Calculated properties

Compound; Symmetry; Case; Method; Remark; Result; observed
Ca2B2SiO7; P-42_1m; +2% [100] uniaxial strain, lateral dimensions fixed; DFT (PBEsol); doubtful; hole effective mass (harmonic mean over directions) 6.209 m0; -
MgGeP2; I-42d; (001) biaxial strain, ε = +1%; DFT (PBEsol); -; "photon energy at which the absorption coefficient reaches 10 μm⁻¹ 2.113 eV; reflectance at 589 nm 40.54 %; optical constant n at 589 nm 4.461; optical constant k at λ = 589 nm 0.434; optical constant n at 193 nm 1.457; optical constant k at λ = 193 nm 2.564"; -
LaAlSi2; P-3m1; -; MACE-MPA-0 (machine-learned potential); -; V/N 22 Å³/atom; volume = 21.80 Å³/atom (diffraction)
Ta2NbWSe8; Pmm2; -; PET-OMat-S (machine-learned potential); doubtful: it includes the strain energy of another functional's geometry; formation energy per atom -0.7 eV atom⁻¹; -
C38H40Cl6N6O2S2; P-1; under 0.5 GPa; HSE06+D3(BJ); -; "computed minimum direct band gap 1.023 eV; hole effective mass (harmonic mean over directions) 0.894 m0"; -
Ba2Mg2SiGe; Pmc21; -; HSE06 hybrid DFT; -; "photon energy at which the absorption coefficient reaches 10 μm⁻¹ 1.252 eV; reflectance at 589 nm 48.01 %; optical constant n at 589 nm 4.042; optical constant k at λ = 589 nm 2.383; optical constant n at 193 nm 0.738; optical constant k at λ = 193 nm 1.809"; -
NiIrGe2; P2_1/c; (001) biaxial strain, ε = -2.25%; DFT (PBEsol); -; "average DOS within approximately ±0.4 eV of the Fermi level 0.332 states/eV per atom; E_strain 11.05 meV per atom; ⟨σ∥⟩ (tension positive) -5.454 GPa"; -
Cu3Bi; Pmmn; -; PET-OMat-S (machine-learned potential); -; V/N 16 Å³/atom; -
MnFe3Co3Pt; P4mm; -; DFT-LDA; "not the ground state; doubtful"; formation energy per atom 0.0 eV atom⁻¹; -
Sr4Sn3O10; I4/mmm; -; DFT (PBEsol); -; formation energy per atom -2.4 eV atom⁻¹; -
NbP6O12; R-3; -; SevenNet-l3i5 (machine-learned potential); -; formation energy per atom -1.8 eV atom⁻¹; -
Zn6TiO8; Fm-3m; -; TM; -; V/N 11 Å³/atom; -